DFT results

Calculations on AlGa$_{2}$P$_{2}$Sb (P3m1) with PET-MAD-S 1.6 (machine-learned potential) yield a bulk modulus K of 67 GPa. Experimentally, InP (Fm-3m) has a bulk modulus of 130 GPa (6-coordinate, high-pressure phase). With DFT (LDA), we obtain for rock-salt InP (Fm-3m) a bulk modulus K of 89 GPa. With PET-OMat-S (machine-learned potential), we obtain for Ga$_{2}$NAs (P$\bar{4}$m2) a bulk modulus K of 89 GPa. Calculations on Al$_{3}$PAs$_{2}$ (Imm2) with PET-OMat-S (machine-learned potential) yield a bulk modulus K of 72 GPa. With PET-OMat-S (machine-learned potential), we obtain for MnPt$_{2}$Fe (Pmmm) (remark: not the ground state) a bulk modulus K of 173 GPa. With PET-OMAD-S (machine-learned potential), we obtain for WZrC (Ima2) a bulk modulus K of 246 GPa. Calculations on PtCoAl4 (P4/mmm) with MACE-MPA-0 (machine-learned potential) yield a bulk modulus K of 139 GPa. With DFT (PBE), we obtain for SnAlLa$_{6}$ (P4/mmm) a bulk modulus K of 43 GPa. Calculations on Ni$_{5}$Fe$_{2}$Mn (C222) with MEAM (force field) yield a bulk modulus K of 174 GPa. With DFT (r2SCAN), we obtain for MoPb2 (P6222) a bulk modulus K of 99 GPa. Calculations on AgPt$_{3}$ (Pm$\bar{3}$m) with EAM (force field) yield a bulk modulus K of 258 GPa. Calculations on ZnCdO$_{2}$ (P3m1) with DFT (PBEsol) yield a bulk modulus K of 117 GPa. With DFT (LDA), we obtain for L12 YAl3 (Pm-3m) a bulk modulus K of 84 GPa. Calculations on Mo$_{2}$Ba$_{3}$O$_{7}$ (I4/mmm) with PET-OMat-S (machine-learned potential) yield a bulk modulus K of 109 GPa. Calculations on InCdS$_{2}$Br (C2/m) with PET-OMAD-S (machine-learned potential) yield a bulk modulus K of 39 GPa. With DFT (PBEsol), we obtain for TaHfSi$_{2}$ (P4/mmm) a bulk modulus K of 148 GPa. With DFT (PBEsol), we obtain for AlInSc$_{2}$N$_{4}$ (P2/m) a bulk modulus K of 212 GPa. Calculations on PdSe (Fm$\bar{3}$m) with DFT (r2SCAN) yield a bulk modulus K of 121 GPa. As measured, Hf (P63/mmc) has a bulk modulus of 109 GPa. With PET-MAD-S 1.6 (machine-learned potential), we obtain for Hf (P6/mmm) a bulk modulus K of 92 GPa. With PET-OMat-S (machine-learned potential), we obtain for GeTeO$_{4}$ (Cmmm) a bulk modulus K of 162 GPa. Experimentally, InN (Fm-3m) has a bulk modulus of 170 GPa (rocksalt). Calculations on rock-salt InN (Fm-3m) with DFT (PBE) yield a bulk modulus K of 161 GPa. Measurements on Sn (tetragonal, I41/amd) find a bulk modulus of 58 GPa (298 K). With DFT (r2SCAN), we obtain for Sn (Fm$\bar{3}$m) (remark: doubtful: the differences between the cells may be largely numerical noise or rounding) a bulk modulus K of 52 GPa. As measured, FeSe2 (marcasite-type orthorhombic, Pnnm) has a bulk modulus of 121.6 GPa (single crystal, 300 K, single-crystal X-ray microdiffraction in diamond anvil cell). Calculations on FeSe2 (P63/mmc) with PBE+D3(BJ) yield a bulk modulus K of 49 GPa. Calculations on GaInPt (F$\bar{4}$3m) with DFT (PBEsol) yield a bulk modulus K of 115 GPa. With SevenNet-0 (machine-learned potential), we obtain for YTiCoNi (Pmc21) a bulk modulus K of 109 GPa. With PET-MAD-S 1.6 (machine-learned potential), we obtain for GaScN$_{2}$ (R$\bar{3}$m) a bulk modulus K of 228 GPa. Experimentally, W (Im-3m) has a bulk modulus of 323.2 GPa (bcc). Calculations on W (Im-3m) with DFT (r2SCAN) yield a bulk modulus K of 332 GPa. Calculations on NbLa$_{2}$CaO$_{6}$ (P2$_{1}$/c) with MACE-MPA-0 (machine-learned potential) yield a bulk modulus K of 128 GPa. With MACE-MPA-0 (machine-learned potential), we obtain for Mg$_{4}$PbSe$_{5}$ (Imm2) a bulk modulus K of 40 GPa. With WC, we obtain for InGaAl2Se6 (R3) a bulk modulus K of 70 GPa. Experimentally, NbC (Fm-3m) has a bulk modulus of 296 GPa. With DFT (PBEsol), we obtain for rock-salt NbC a bulk modulus K of 322 GPa. With DFT (PBE), we obtain for Bi$_{4}$Au$_{2}$YLu (P4mm) a bulk modulus K of 64 GPa.